Calculated properties

## CuAu-ordered GaInP<sub>2</sub>
B3LYP results
calculated E<sub>g</sub> (direct): 1.871 eV
observed: GaInP2 (alloy, F-43m): band gap 1.9 eV (295 K)